* Fe2VSi [Fm-3m], double counting: fixed, bands: r2scan, kelvin: 600: r2SCAN+DMFT at 600 K with a fixed double counting resistivity change with the assumed scattering rate scaled by 0.1 53 %
* CdGeTe2 [Pnma]: HSE06 hybrid DFT calculated VBM–CBM gap 0.3 eV
* Fe6GeTe4Se4 [C222], double counting: fixed, bands: r2scan, kelvin: 600: r2SCAN+DMFT at 600 K with a fixed double counting (remark: with mostly assumed scattering) paramagnetic PF (DMFT, 600 K) 2.9 μW/(cm K²), electronic contribution to the thermal conductivity of the paramagnetic phase at 600 K (DMFT) 3.9 W/(m·K)
* body-centered tetragonal ZnO: r2SCAN, at 300 K with vibrations phonon-corrected volume V at 300 K from the r2SCAN meta-GGA 12.44 Å³/atom [experiment: ZnO (P63mc): volume = 11.90 Å³/atom (293 K, diffraction)]
* CoNi6Cu [Fm-3m]: r2SCAN meta-GGA ρ_calc 9.26 g/cm3, formation energy with respect to competing phases 35 meV/atom, E_coh 4.54 eV atom⁻¹, N(E_F) 0.95 per eV per atom
* Cr2P2O7 [C2/c]: PBEsol+U static relative permittivity 7
* La3AuIn2Se8 [I-42d]: r2SCAN meta-GGA cell volume per atom 28 Å³/atom
* Sn2HgSe3 [C2/m]: r2SCAN+rVV10 cell volume per atom 27 Å³/atom